Computed values

rhombohedral LaTlSe2 (R-3m) by r²SCAN → ΔEf -1.67 eV atom⁻¹
monoclinic Ti6CaO12 (C2/m) by r²SCAN → compression modulus 178 GPa
Sc12Co6Pb (Im-3) by r²SCAN → G 44 GPa, Young's modulus 111 GPa
rhombohedral Mo3Nb4Cu4Se14 (R-3) by HSE → calculated direct band gap 0.89 eV
orthorhombic Cu3B5O9 (P2_12_12_1) by r²SCAN → ΔEf -1.92 eV atom⁻¹
Ni7RhAs7Se8S (P1), (100) surface, slab: large by the study of adsorption in BEEF-vdW (on RPBE's structures) → BEEF-vdW error estimate for E_ads(H) 0.09 eV, BEEF-vdW error estimate for E_ads(S) 0.22 eV, σ_BEEF-vdW(ΔE_ads(H) − ΔE_ads(S)) 0.20 eV
RaPdSi (P213) by r²SCAN → G 27 GPa, Young's modulus 72 GPa
tetragonal Al5Mn2Hf (I4/mmm) by r²SCAN → G 93 GPa, Young's modulus 216 GPa
tetragonal Al4IrBaSi2 (P4/mmm) by r²SCAN → surface energy of the most stable facet and termination 0.35 J/m2, electron work function for the energetically most favorable surface orientation and termination 2.04 eV
MnC4O5N (C2/c) by r2SCAN+rVV10 → magnetic moment 0.00 μB per atom
parawollastonite (CaSiO3) (P2_1/c) by HSE → calculated E_gap 6.71 eV
monoclinic CdCu8Mg7P8 (Pm) by r²SCAN → ΔEf -0.45 eV atom⁻¹
BaSnAs2 (I-42d) by r²SCAN → magnetic moment 0.00 μB per atom
monoclinic Ta7OsGd8O32 (C2) by r²SCAN → G 74 GPa, Young's modulus 192 GPa
rocksalt CaTe (Fm-3m), compare: elements by GGA-PBEsol → V_PBEsol 31.17 Å3/atom, PBEsol formation energy -1.661 eV atom⁻¹ [measured: volume = 31.93 Å³/atom (diffraction), formation enthalpy = -263.6 kJ/mol (B1, 298.15 K)]
tetragonal TaHfN3 (I4/m), ISPIN = 1 by r²SCAN → atomic volume 13.8 Å3/atom